DFT results

## monoclinic TiO(SO₄) (P2₁/c)
r2SCAN+rVV10 results
volume: 11.7 Å³/atom
measured: TiO(SO4) (Pnma): volume = 12.95 Å³/atom (298 K, diffraction)